Calculations on orthorhombic perovskite SrHfO3 (Pnma, #62) with HSE06 yield a computed largest eigenvalue gap in the neighborhood of the Fermi level of 5.862 eV and a computed occupied-unoccupied gap of 5.862 eV. Measurements on SrHfO3 (Pnma) find a band gap of 6.1 eV (film, spectroscopic ellipsometry).

Calculations on a neutral tin antisite on the lanthanum site (Sn_{La}) in LaSnSe (lanthanum tin selenide) (P4/nmm, #129) (24-site supercell, all Δμ = 0 relative to the elemental phases) with PBEsol yield an E_f of 3.93 eV.

With r2SCAN+SOC, we obtain for arsenic incorporated on the tantalum sublattice (As_{Ta}) in L12 TaCo3 (Pm-3m, #221) (1 in every 8 substituted) a substitution energy of 1.46 eV.

Calculations on KAuCdS2 (potassium gold cadmium sulfide) (P2/c, #13) with PBEsol yield an E_f of -0.69 eV per atom.

Calculations on Cu4C4N4SeS3 (R3m, #160) with HSE06 yield a density ρ of 2.984 g/cm3, a nearest-neighbor distance averaged over all atoms of 1.486 Å, an a of 7.891 Å, a unit-cell parameter c of 16.51 Å, a mean nearest-neighbour (NN) separation for sulfur of 1.665 Å and a mean nearest-neighbour (NN) separation for selenium of 1.816 Å.

With PBEsol, we obtain for a neutral vacancy on the indium sublattice (V_{In}) in W-Pt-In compound WPt9In2 (P4/mmm, #123) (supercell of 24 atoms) a density of states within about 0.4 eV of the Fermi energy of 0.661 states/eV per atom.

Calculations on a (11-20) slab of CsPrS2 (cesium praseodymium sulfide) (R-3m, #166) (t_film = 8.4 Å) with HSE06 yield a largest atomic spin magnetic moment of 1.917 Bohr magnetons.

With HSE06, we obtain for BeCdSe2 (beryllium cadmium selenide) (Pna2_1, #33) an E_f of -0.82 eV per atom.

Calculations on a neutral interstitial hydrogen atom (H_{i}) in Tl3OAt (P6_3/mmc, #194) (supercell of 30 atoms) with r2SCAN+D3(BJ)-ATM yield a total spin magnetic moment of the cell of 1 Bohr magnetons and a largest atomic spin magnetic moment of 0.550 Bohr magnetons.

Calculations on In2Se2S3 (C2/m, #12) with r2SCAN+D4 (remark: doubtful: it includes the strain energy of another functional's geometry) yield an E_f of -0.41 eV per atom.

With r2SCAN, we obtain for a neutral ruthenium antisite on the tungsten site (Ru_{W}) in WRuO4 (tungsten ruthenium oxide) (Cmmm, #65) (supercell of 24 atoms) a density of states within about 0.4 eV of the Fermi energy of 0.451 states/eV per atom.

Calculations on a (100) slab of Pb4SnSe5 (lead tin selenide) (Immm, #71) (t_film = 8.6 Å) with GAM yield an electron affinity (EA) of 3.39 eV.

With r2SCAN, we obtain for a (100) slab of In2AlN3 (indium aluminum nitride) (I-4m2, #119) (t_film = 10.1 Å) an electron affinity (EA) of 4.48 eV.

Calculations on Ir substituting for Pt in RhPt3Al4 (R3) (1 in 12) with optB88-vdW yield a density of states within about 0.4 eV of the Fermi energy of 0.419 states/eV per atom.

With PET-OMat-S (machine-learned potential), we obtain for the Fe-Al compound FeAl (Imma, #74) a volume per atom of 12.5 Å³ per atom. As measured, FeAl (Pm-3m) has a volume of 12.32 Å³/atom (diffraction).

Calculations on indium incorporated on the palladium sublattice (In_{Pd}) in Ta2PdS6 (tantalum palladium sulfide) (C2/m, #12) (1 in every 5 substituted) with rVV10 yield a density of states within about 0.4 eV of the Fermi energy of 0.132 states/eV per atom.

Calculations on phosphorus incorporated on the sulfur sublattice (P_{S}) (site 5 of 8) in TiSnPt2S8 (titanium tin platinum sulfide) (P3m1, #156) (1 in every 32 substituted) with optPBE-vdW (remark: doubtful) yield a total spin magnetic moment of the cell of 0.108 Bohr magnetons and a largest atomic spin magnetic moment of 0.013 Bohr magnetons.

With PBEsol, we obtain for MgCdSTe (P4/mmm) a density of states within about 0.4 eV of the Fermi energy of 0.133 states/eV per atom.

With r2SCAN, we obtain for Ga substituting for Te in SrTeO3 (P21/c) (1 in 8) a substitution energy of 0.63 eV.

Calculations on phosphorus incorporated on the carbon sublattice (P_{C}) (site 3 of 3) in TaNb5C6 (tantalum niobium carbide) (P-3m1, #164) (1 in every 24 substituted) with HSE06 (remark: doubtful: it includes the strain energy of another functional's geometry) yield a substitution energy of 1.31 eV.

Calculations on lithium incorporated on the magnesium sublattice (Li_{Mg}) in Ca-Mg-Cu compound CaMgCu (P2_1/c, #14) (1 in every 8 substituted) with HSE06 yield a density of states within about 0.4 eV of the Fermi energy of 0.465 states/eV per atom.

Calculations on orthorhombic perovskite YbVO3 with PET-OMat-S (machine-learned potential) yield a volume per atom of 11.3 Å³ per atom. In experiments on it, the volume is 10.99 Å³/atom (diffraction).

With PBEsol, we obtain for the (001) surface of DyNiIn2 (Cmcm) (3.7 Å film) a density of states within about 0.2 eV of the Fermi energy of 2.510 states/eV per atom, a spin polarisation of the electronic states near the Fermi level of -53.26 % and a largest atomic spin magnetic moment of 4.532 Bohr magnetons.

With PBEsol, we obtain for HfNi4Si2 (hafnium nickel silicide) (P4_2/mnm, #136) a density of states within about 0.4 eV of the Fermi energy of 0.741 states/eV per atom.

Calculations on nickel incorporated on the platinum sublattice (Ni_{Pt}) (11-fold site) in hexagonal Pt2Si (x_Ni = 16.7%) with LDA yield a density of states within about 0.4 eV of the Fermi energy of 0.266 states/eV per atom.

With optB86b-vdW, we obtain for MnSnSe4 (manganese tin selenide) (C2/m, #12) a density of states within about 0.2 eV of the Fermi energy of 0.276 states/eV per atom, a spin polarisation of the electronic states near the Fermi level of 3.17 % and a largest atomic spin magnetic moment of 2.990 Bohr magnetons.

With PBEsol, we obtain for tungsten incorporated on the zirconium sublattice (W_{Zr}) in ZrInSeS (R3m, #160) (1 in every 7 substituted) an a of 3.544 Å, a unit-cell parameter c of 24.64 Å, an average distance from the dopant site to its 6 nearest neighbors of 2.539 Å and a relative change in volume per atom of -1.206 %.

With PET-OMat-S (machine-learned potential), we obtain for Ti2Co6B (titanium cobalt boride) (Fm-3m, #225) a G_Hill of 99.44 GPa, a Young's modulus (Voigt–Reuss–Hill average) of 256.6 GPa, an elastic tensor component C11 of 335.2 GPa, an elastic tensor component C12 of 138.2 GPa, an elastic tensor component C44 of 100.0 GPa and a Voigt-Reuss-Hill Poisson ratio ν_VRH of 0.290.

Calculations on Cd5ZnSe5Te (Pmm2) with WC yield a computed largest eigenvalue gap in the neighborhood of the Fermi level of 0.416 eV and a computed occupied-unoccupied gap of 0.416 eV.

With HSE06, we obtain for a (110) slab of CdSn4Se5 (cadmium tin selenide) (I4/m, #87) (t_film = 13.2 Å) a computed E_g^dir of 1.167 eV.

Calculations on Zr4Zn2O (zirconium zinc oxide) (P-1, #2) with LDA (VWN) yield a density of states within about 0.4 eV of the Fermi energy of 0.831 states/eV per atom.

With vdW-DF2, we obtain for BaCa3La2N4 (barium calcium lanthanum nitride) (Pm, #6) a volume per atom of 24.7 Å³ per atom.